Within PBE+U, K2CrAuF8 [Immm] is found to have a unit-cell parameter a of 5.389 Å, a unit-cell edge length b of 6.404 Å and a unit-cell parameter c of 11.85 Å. Within PBE+D3(BJ), As2Br2PtTa [Pm, #6] (uniaxial strain ε = -0.5% along [010]) is found to have a unit-cell parameter a of 5.923 Å, a unit-cell edge length b of 3.244 Å, a unit-cell parameter c of 7.460 Å, a ρ of 8.537 g/cm^3, a mean nearest-neighbour (NN) spacing of 2.577 Å and a shortest center-to-vertex distance in the Ta coordination polyhedron of 2.607 Å. In experiments on MgSe (P63mc), a = 4.145, c = 6.723 Å (hexagonal). In experiments on MgSe (phase not stated), the density is 4.21 g/cm³. wurtzite MgSe was studied in PBEsol, where its unit-cell parameter a equals 4.220 Å, its unit-cell parameter c equals 6.782 Å, its ρ equals 3.279 g/cm^3 and its mean nearest-neighbour (NN) spacing equals 2.569 Å. Within PBEsol, Ge3Si [Cm, #8] ((001) biaxial strain, ε = -1.5%) is found to have a unit-cell parameter a of 12.96 Å, a unit-cell edge length b of 3.920 Å, a unit-cell parameter c of 11.32 Å, a ρ of 4.699 g/cm^3, a mean nearest-neighbour (NN) spacing of 2.393 Å and a shortest center-to-vertex distance in the Ge coordination polyhedron of 2.381 Å. Measurements on unstrained Pt5InP (tetragonal, P4/mmm) find a = 3.93, c = 6.95 Å. Within PBEsol, platinum indium phosphide (Pt5InP) [P4/mmm, #123] ((001) biaxial strain, ε = +0.75%) is found to have a unit-cell parameter a of 3.980 Å, a unit-cell parameter c of 6.929 Å, a ρ of 16.96 g/cm^3, a mean nearest-neighbour (NN) spacing of 2.547 Å, a shortest center-to-vertex distance in the In coordination polyhedron of 2.814 Å and a largest In–ligand distance in the first coordination shell of 2.858 Å. LuVIn [Fmm2] was studied in PBEsol, where its unit-cell parameter a equals 4.814 Å, its unit-cell edge length b equals 4.831 Å, its unit-cell parameter c equals 10.63 Å, its ρ equals 9.155 g/cm^3, its mean nearest-neighbour (NN) spacing equals 2.891 Å and its shortest center-to-vertex distance in the Lu coordination polyhedron equals 2.959 Å. scandium vanadium cobalt hydride (ScV2CoH6) [Amm2, #38] was studied in LDA, where its unit-cell parameter a equals 4.346 Å, its unit-cell edge length b equals 3.118 Å, its unit-cell parameter c equals 10.39 Å, its ρ equals 4.998 g/cm^3 and its mean nearest-neighbour (NN) spacing equals 1.688 Å. Within PBEsol, titanium molybdenum tin selenide (TiMo2SnSe8) [C2/m, #12] (uniaxial strain ε = -1% along [001]) is found to have a unit-cell parameter a of 11.88 Å, a unit-cell edge length b of 6.731 Å, a unit-cell parameter c of 7.679 Å, a ρ of 6.188 g/cm^3, a mean nearest-neighbour (NN) spacing of 2.543 Å and a shortest center-to-vertex distance in the Sn coordination polyhedron of 2.737 Å. hafnium zirconium titanium sulfide (Hf2ZrTiS8) [P2/m, #10] was studied in PBE+D3(BJ), where its unit-cell parameter a equals 8.379 Å, its unit-cell edge length b equals 3.562 Å, its unit-cell parameter c equals 8.411 Å, its ρ equals 4.993 g/cm^3, its mean nearest-neighbour (NN) spacing equals 2.493 Å and its interaxial angle β in the conventional cell equals 94.34 °. A 2D form of CIY (uniaxial strain εxx = +0.75%, x ∥ shortest lattice vector) was studied in PBEsol, where its unit-cell parameter a equals 3.864 Å, its unit-cell edge length b equals 7.163 Å, its mean nearest-neighbour (NN) spacing equals 2.239 Å, its geometric thickness (center to center of the outermost atoms) equals 6.896 Å, its shortest center-to-vertex distance in the C coordination polyhedron equals 1.326 Å and its largest C–ligand distance in the first coordination shell equals 1.326 Å. Pt2SSe3 [Cm, #8] ((100) biaxial strain, ε = -1.6%) was studied in PBE+D3(BJ), where its unit-cell parameter a equals 11.67 Å, its unit-cell edge length b equals 3.664 Å, its unit-cell parameter c equals 6.345 Å, its ρ equals 9.609 g/cm^3, its mean nearest-neighbour (NN) spacing equals 2.456 Å and its shortest center-to-vertex distance in the S coordination polyhedron equals 2.403 Å. In experiments on HfO4Si (tetragonal, I41/amd) at ambient pressure, the density is 7 g/cm³ (298 K). Within PBEsol, HfO4Si [F-43m, #216] (P = 1.5 GPa) is found to have a unit-cell parameter a of 8.165 Å, a ρ of 3.302 g/cm^3, a mean nearest-neighbour (NN) spacing of 1.670 Å and a mean Hf-site bond distance (CN = 4) of 1.915 Å. Within PBEsol, cadmium zinc oxide (CdZnO2) [P3m1, #156] ((0001) biaxial strain, ε = +1%) is found to have a unit-cell parameter a of 3.414 Å, a unit-cell parameter c of 5.580 Å, a ρ of 6.186 g/cm^3, a mean nearest-neighbour (NN) spacing of 2.023 Å, a shortest center-to-vertex distance in the Cd coordination polyhedron of 2.162 Å and a largest Cd–ligand distance in the first coordination shell of 2.204 Å. Within r2SCAN, TaMoCuAl5 intermetallic [P4/mmm, #123] is found to have a unit-cell parameter a of 3.786 Å, a unit-cell parameter c of 8.357 Å, a ρ of 6.589 g/cm^3, a mean nearest-neighbour (NN) spacing of 2.677 Å, a shortest center-to-vertex distance in the Ta coordination polyhedron of 2.677 Å and a largest Ta–ligand distance in the first coordination shell of 2.912 Å. As measured, PtSe2 (P-3m1) at ambient pressure has a density of 9.53 g/cm³. As measured, PtSe2 (trigonal, C6, P-3m1) at ambient pressure has a = 3.724, c = 5.062 Å. 1T-PtSe2 (P = 3 GPa) was studied in PBE+D3(BJ), where its unit-cell parameter a equals 3.753 Å, its unit-cell parameter c equals 4.670 Å, its ρ equals 10.29 g/cm^3, its mean nearest-neighbour (NN) spacing equals 2.514 Å, its shortest center-to-vertex distance in the Pt coordination polyhedron equals 2.514 Å and its largest Pt–ligand distance in the first coordination shell equals 2.514 Å. In the lab, Mg3Ir (P63/mmc) shows a = 4.549, c = 8.229 Å (diffraction). Mg3Ir intermetallic [P63/mmc, #194] was studied in PBEsol, where its unit-cell parameter a equals 4.540 Å, its unit-cell parameter c equals 8.202 Å, its ρ equals 6.014 g/cm^3, its mean nearest-neighbour (NN) spacing equals 2.655 Å, its shortest center-to-vertex distance in the Mg coordination polyhedron equals 2.621 Å and its largest Mg–ligand distance in the first coordination shell equals 2.977 Å. NiSbSe3 [C2/m, #12] (P = 4.5 GPa) was studied in rVV10, where its unit-cell parameter a equals 6.693 Å, its unit-cell edge length b equals 11.28 Å, its unit-cell parameter c equals 6.205 Å, its ρ equals 6.364 g/cm^3, its mean nearest-neighbour (NN) spacing equals 2.490 Å and its average distance from the Se site to the atoms in its nearest-neighbour shell equals 2.512 Å. Within PBE, calcium cadmium oxide (CaCdO2) [P4/mmm, #123] ((001) biaxial strain, ε = +1.2%) is found to have a unit-cell parameter a of 3.439 Å, a unit-cell parameter c of 4.752 Å, a ρ of 5.451 g/cm^3, a mean nearest-neighbour (NN) spacing of 2.376 Å, a shortest center-to-vertex distance in the O coordination polyhedron of 2.376 Å and a largest O–ligand distance in the first coordination shell of 2.432 Å. Within PBEsol, indium gallium nitride (InGa5N6) [P31m, #157] is found to have a unit-cell parameter a of 5.613 Å, a unit-cell parameter c of 5.264 Å, a ρ of 6.328 g/cm^3, a mean nearest-neighbour (NN) spacing of 1.958 Å, a shortest center-to-vertex distance in the Ga coordination polyhedron of 1.926 Å and a largest Ga–ligand distance in the first coordination shell of 1.973 Å. C5Si4Sn [R3m, #160] was studied in PBE, where its unit-cell parameter a equals 3.194 Å, its unit-cell parameter c equals 39.42 Å, its ρ equals 4.164 g/cm^3 and its mean nearest-neighbour (NN) spacing equals 1.910 Å. Within PBE, HfZrSe4 [Pc] is found to have a unit-cell parameter a of 6.418 Å, a unit-cell edge length b of 6.722 Å, a unit-cell parameter c of 6.483 Å, a ρ of 6.954 g/cm^3, a mean nearest-neighbour (NN) spacing of 2.657 Å and an interaxial angle β in the conventional cell of 90.46 °. indium aluminum antimonide (InAlSb2) [P3m1, #156] was studied in r2SCAN, where its unit-cell parameter a equals 4.486 Å, its unit-cell parameter c equals 7.404 Å, its ρ equals 4.959 g/cm^3 and its mean nearest-neighbour (NN) spacing equals 2.719 Å. Hf4Ti3N7 [C2/m] (+1% uniaxial strain along [010]) was studied in r2SCAN, where its unit-cell parameter a equals 13.64 Å, its unit-cell edge length b equals 3.148 Å, its unit-cell parameter c equals 7.633 Å, its ρ equals 10.47 g/cm^3, its mean nearest-neighbour (NN) spacing equals 2.168 Å and its shortest center-to-vertex distance in the Ti coordination polyhedron equals 2.157 Å. Within r2SCAN, Pd4S5Se3 [R3, #146] ((0001) biaxial strain, ε = +1.6%) is found to have a unit-cell parameter a of 8.712 Å, a unit-cell parameter c of 10.26 Å, a ρ of 6.079 g/cm^3, a mean nearest-neighbour (NN) spacing of 2.279 Å, a shortest center-to-vertex distance in the Se coordination polyhedron of 2.222 Å and a largest Se–ligand distance in the first coordination shell of 2.222 Å. Within PBE, ZrNbTi2O8 [C222] (+0.8% biaxial strain in the (010) plane) is found to have a unit-cell parameter a of 5.595 Å, a unit-cell edge length b of 9.919 Å, a unit-cell parameter c of 5.592 Å, a ρ of 4.365 g/cm^3, a mean nearest-neighbour (NN) spacing of 2.005 Å and a shortest center-to-vertex distance in the Zr coordination polyhedron of 2.078 Å. Experiment gives O2Ti (P42/mnm) a = 4.595, c = 2.959 Å (rutile) and a density of 4.25 g/cm³ (rutile, from X-ray cell). Within PBEsol, rutile (O2Ti) is found to have a unit-cell parameter a of 4.592 Å, a unit-cell parameter c of 2.940 Å, a ρ of 4.279 g/cm^3 and a mean nearest-neighbour (NN) spacing of 1.943 Å. Within PBE, TaNb6N7 [P-6m2] (+2.4% biaxial strain in the (0001) plane) is found to have a unit-cell parameter a of 3.030 Å, a unit-cell parameter c of 20.04 Å, a ρ of 8.717 g/cm^3, a mean nearest-neighbour (NN) spacing of 2.259 Å, a shortest center-to-vertex distance in the Nb coordination polyhedron of 2.258 Å and a largest Nb–ligand distance in the first coordination shell of 2.268 Å. Within PBE, ScFePd intermetallic [Imma, #74] is found to have a unit-cell parameter a of 4.896 Å, a unit-cell edge length b of 5.354 Å, a unit-cell parameter c of 7.381 Å, a ρ of 7.112 g/cm^3 and a mean nearest-neighbour (NN) spacing of 2.653 Å. Within PBE, cadmium mercury zinc telluride (CdHgZn2Te4) [Cm, #8] (uniaxial strain ε = +2% along [010]) is found to have a unit-cell parameter a of 16.69 Å, a unit-cell edge length b of 4.606 Å, a unit-cell parameter c of 7.781 Å, a ρ of 5.969 g/cm^3, a mean nearest-neighbour (NN) spacing of 2.734 Å and a shortest center-to-vertex distance in the Cd coordination polyhedron of 2.846 Å. Within PBEsol, ZrMoC2 [P4/mmm] (+2.25% uniaxial strain along [001]) is found to have a unit-cell parameter a of 3.172 Å, a unit-cell parameter c of 4.561 Å, a ρ of 7.645 g/cm^3, a mean nearest-neighbour (NN) spacing of 2.243 Å, a shortest center-to-vertex distance in the C coordination polyhedron of 2.243 Å and a largest C–ligand distance in the first coordination shell of 2.280 Å. Within PBE+U, bismuth iron cobalt oxide (Bi2Fe2Co2O9) [P21/c, #14] is found to have a unit-cell parameter a of 6.089 Å, a unit-cell edge length b of 8.626 Å, a unit-cell parameter c of 7.919 Å and an interaxial angle β in the conventional cell of 90.40 °. Within PBEsol, Ca2CoAg intermetallic [P4/mmm, #123] ((001) biaxial strain, ε = -2%) is found to have a unit-cell parameter a of 3.372 Å, a unit-cell parameter c of 7.371 Å, a ρ of 4.892 g/cm^3, a mean nearest-neighbour (NN) spacing of 2.955 Å, a shortest center-to-vertex distance in the Ag coordination polyhedron of 3.144 Å and a largest Ag–ligand distance in the first coordination shell of 3.686 Å.